First-principles data

BaTi4O9 in Pmmn
functional: PBEsol ΔSCF, scaled to measurement
estimated E_abs (Ce³⁺, lowest 4f→5d): 3.71 eV

Ba2C4O4N4 in P-1
functional: PBEsol ΔSCF, scaled to measurement
estimated E_abs (Ce³⁺, lowest 4f→5d): 3.93 eV

KNa2GdBr6 in R3
functional: r2SCAN+U ΔSCF, scaled to measurement
estimated E_abs (Ce³⁺, lowest 4f→5d): 3.52 eV

LiSrGaN2 in C2/m
functional: PBEsol ΔSCF, scaled to measurement
estimated E_abs (Ce³⁺, lowest 4f→5d): 2.50 eV

YSeBr in Pmmn
functional: r2SCAN+U ΔSCF, scaled to measurement
estimated E_abs (Ce³⁺, lowest 4f→5d): 3.01 eV

Sr3Al2O6 in I4/mmm
functional: PBEsol ΔSCF, scaled to measurement
estimated E_abs (Ce³⁺, lowest 4f→5d): 1.86 eV

Ba3Si6O9N4 in P3
functional: r2SCAN+U ΔSCF, scaled to measurement
estimated E_abs (Ce³⁺, lowest 4f→5d): 3.94 eV

YRbO2 in R-3m
functional: r2SCAN+U ΔSCF, scaled to measurement
estimated E_abs (Ce³⁺, lowest 4f→5d): 2.20 eV

NaGdGeO4 in Pnma
functional: r2SCAN+U ΔSCF, scaled to measurement
estimated E_abs (Ce³⁺, lowest 4f→5d): 3.30 eV

SrBaSiS4 in P21/m
functional: r2SCAN+U ΔSCF, scaled to measurement
estimated E_abs (Ce³⁺, lowest 4f→5d): 3.16 eV

Sc4Ba3O9 in R-3m
functional: r2SCAN+U ΔSCF, scaled to measurement
estimated E_abs (Ce³⁺, lowest 4f→5d): 2.80 eV

palmierite-type Nb2Ba3O8
functional: r2SCAN+U ΔSCF, scaled to measurement
estimated E_abs (Ce³⁺, lowest 4f→5d): 3.62 eV